trigonal Cd$_5$S$_8$Zn$_3$ (P3m1, no. 156), neutral missing Zn atom (v$_\text{Zn}$) (site 3 of 3), 48-atom cell, from the pure elements
functional: DFT-PBEsol
defect formation enthalpy ΔH$_f$: 4.08 eV

Zr3InN2 (P63/mmc), neutral N vacancy, 36-atom cell, from the pure elements
functional: DFT-PBEsol
defect formation enthalpy ΔH$_f$: 3.77 eV

perovskite lanthanum indate
functional: DFT-PBEsol
atomic volume: 13.9 Å^3/atom
experiment: volume 13.97 Å³/atom (295 K, diffraction)

Y2Fe3Si (P63/mmc), (10-10) surface, 4.4 Å film
functional: DFT-r2SCAN
remark: doubtful: the result may have an error that comes from the set-up or the analysis
largest on-site spin moment: 2.727 μB

trigonal Ba$_2$H$_2$S (P$\bar{3}$m1, no. 164), Sb on the S site (Sb$_\text{S}$), 1 in 6
functional: DFT-HSE06
unit-cell parameter a: 4.564 Å
c lattice constant: 7.348 Å
avg. dopant–NN distance (6 neighbors): 3.391 Å
change in average atomic volume: 3.207 %

orthorhombic Au$_6$Ba$_7$Pd$_2$Sr (Fmm2, no. 42)
functional: DFT-r2SCAN
E$_f$: -0.75 eV atom⁻¹

tetragonal AlCu$_2$Pt (I$\bar{4}$m2, no. 119), (100) facet, 3.7 Å film
functional: DFT-r2SCAN
average nearest-neighbor distance: 2.498 Å
separation of the film's two opposite outermost atomic planes: 2.157 Å
shortest interatomic distance: 2.455 Å

trigonal As$_3$Ga$_8$P$_5$ (P3m1, no. 156), Ge on the Ga site (Ge$_\text{Ga}$) (site 2 of 8), 1 in 24
functional: DFT-HSE06
remark: doubtful: it includes the strain energy of another functional's geometry
substitutional energy: 1.87 eV